Q: What does PBE+D3(BJ) give for a P-for-S substitution (P$_{\mathrm{S}}$) (next to 3 W) in NbWS$_{2}$Se$_{2}$ in P3m1 (1 in every 8 substituted)?
A: The average DOS within approximately ±0.4 eV of the Fermi level is 0.484 states/eV per atom.

Task: estimate the r²SCAN result for YbNaS$_{2}$(11-20) surface in R-3m (t$_{film}$ = 3.9 Å).
Answer: surface formation energy 0.76 J m⁻²

Task: estimate the MACE-MPA-0 (machine-learned potential) result for Co6Pd in C2/m (remark: without LO-TO splitting).
Answer: top zone-centre optical mode 231 cm⁻¹

Q: What does PET-OMat-S (machine-learned potential) give for Mn3In in P-6m2?
A: The volume per atom is 14.9 Å3/atom.

Q: What does PBE+D3(BJ) give for HfSTe in P3m1?
A: The enthalpy of formation is -1.25 eV/atom.

Task: estimate the DFT-LDA result for beta-platinum(II) iodide(0 0 1) surface in P2$_{1}$/c (t$_{film}$ = 6.7 Å) (remark: doubtful: it includes the strain energy of another functional's geometry).
Answer: surface formation energy 0.57 J m⁻²

Task: estimate the GGA-PBE result for an Au-for-Mg substitution (Au$_{\mathrm{Mg}}$) in ZnMgO$_{2}$ in P-4m2 (12.5% Au-doped).
Answer: unit-cell parameter a 3.287 angstrom, unit-cell edge length c 4.635 angstrom, ⟨d$_{NN}$⟩ (dopant site, 4-fold coordination) 2.275 angstrom and relative change in mean atomic volume 2.012 %

Q: What does GGA-PBE give for Sc$_{2}$PBr$_{2}$Cl in Pmmm?
A: The volume per atom is 24.8 Å3/atom.

Q: What does GGA-PBE give for HfYC$_{4}$ in Pmmm?
A: The average DOS within approximately ±0.4 eV of the Fermi level is 0.198 states/eV per atom.

Q: What does GGA-PBEsol give for AlGaN$_{2}$(0 1 0) surface in Pmc2$_{1}$ (t$_{film}$ = 10.9 Å)?
A: The average nearest-neighbor distance is 1.868 angstrom, the separation of the film's two opposite outermost atomic planes is 8.956 angstrom and the minimum atomic pair distance r$_{min}$ is 1.809 angstrom.

Q: What does GGA-PBE give for CuAl in C2/m?
A: The average DOS within approximately ±0.2 eV of the Fermi level is 0.306 states/eV per atom and the avg. Fermi velocity v$_{F}$ is 9.656 10⁵ m/s.

Task: estimate the GGA-PBE result for NiPtV(0 1 0) surface in Imm2 (t$_{film}$ = 7.3 Å).
Answer: work function Φ 4.55 eV

Task: estimate the HSE06@PBE result for a (110) film of lead selenide (PbSe) (roughly 13 Å in thickness, outermost Pb sites occupied by Ge).
Answer: calculated VBM–CBM gap 1.03 eV

Measurements on undoped CdAl2Se4 (I-4) find a band gap of 3.08 eV (13 K, optical energy gap).
Task: estimate the GGA-PBEsol result for the neutral Cd vacancy (V$_{\mathrm{Cd}}$) in spinel cadmium aluminum selenide (28-atom host supercell) (remark: doubtful: the moment doesn't fit the electron count, so bands are partly filled on this k-mesh).
Answer: calculated max. energy gap near E$_{F}$ 1.355 eV and calculated E$_{LUMO}$ − E$_{HOMO}$ 0.000 eV

Task: estimate the GGA-PBEsol result for a Ga-for-Zn substitution (Ga$_{\mathrm{Zn}}$) (site 2 of 4) in Zn$_{3}$S$_{2}$Se in R3 (1 in every 12 substituted) (remark: doubtful).
Answer: net spin magnetisation per cell 0.333 Bohr magnetons and maximum local spin moment 0.092 Bohr magnetons

Q: What does GGA-PBEsol give for SnSrP(1 0 0) surface in P4/nmm (t$_{film}$ = 8.6 Å) (remark: doubtful: the k-mesh, or the interpolation on it, may be too coarse)?
A: The average DOS within approximately ±0.2 eV of the Fermi level is 0.334 states/eV per atom.

Task: estimate the MACE-MPA-0 (machine-learned potential) result for a Si-for-In substitution (Si$_{\mathrm{In}}$) in InSc$_{3}$N$_{4}$ in P4/mmm (1 in every 4 substituted).
Answer: substitutional energy -1.26 eV

Task: estimate the PW91 result for Hg2AlIn3Se8 in C2.
Answer: conduction-band effective mass 0.11 m_e

Q: What does PW91 give for neutral Co on the Sb site (Co$_{\mathrm{Sb}}$) in titanium cobalt antimonide (TiCoSb) in R3m (24-atom supercell, -2% in-plane biaxial strain, (111)-oriented in the ordered crystal's frame) (remark: doubtful: the moment doesn't fit the electron count, so bands are partly filled on this k-mesh)?
A: The net spin magnetisation per cell is 1.485 Bohr magnetons and the maximum local spin moment is 1.373 Bohr magnetons.

Task: estimate the PET-OMAD-S (machine-learned potential) result for MoSi2-type CuHf$_{2}$(0 0 1) surface in I4/mmm (t$_{film}$ = 22.0 Å).
Answer: surface formation energy 2.28 J m⁻²

Task: estimate the GGA-PBE result for Al substituting for Si in PdNiGeSi in Pmn21 (1 in 8).
Answer: substitutional energy -0.43 eV

As measured, Fe (Im-3m) has a Young's modulus of 210 GPa (99% Fe), a C12 of 135 GPa (single crystal, 293 K) and a C44 of 117 GPa (single crystal, 298 K).
Q: What does GGA-PBE give for bcc iron in Im-3m (remark: doubtful)?
A: The aggregate Young's modulus Y (VRH) is 216.3 GPa, the C$_{12}$ is 146.0 GPa and the C$_{44}$ is 97.50 GPa.

Q: What does HSE06@PBE give for AlGa$_{2}$P$_{3}$(11-20) surface in P3m1 (t$_{film}$ = 5.7 Å)?
A: The calculated VBM–CBM gap is 1.07 eV.

Task: estimate the GGA-PBE result for a (110) film of cadmium sulfide (CdS) (roughly 15 Å in thickness, outermost S sites occupied by Te).
Answer: average nearest-neighbor distance 2.562 angstrom, thickness d from the bottommost to the topmost atom 13.72 angstrom and shortest interatomic distance between a substituted site and the remainder of the film 2.739 angstrom